Computed values

DFT-r2SCAN predicts that the (10-2) surface of Sr2P2Se6 [P2_1/c] has a surface energy σ of 0.27 J/m^2.
DFT-r2SCAN predicts that tungsten(VI) oxide [P4/nmm] has a formation energy of -2.31 eV per atom. When WO3 (P21/c) is measured, the formation enthalpy is -842.9 kJ/mol.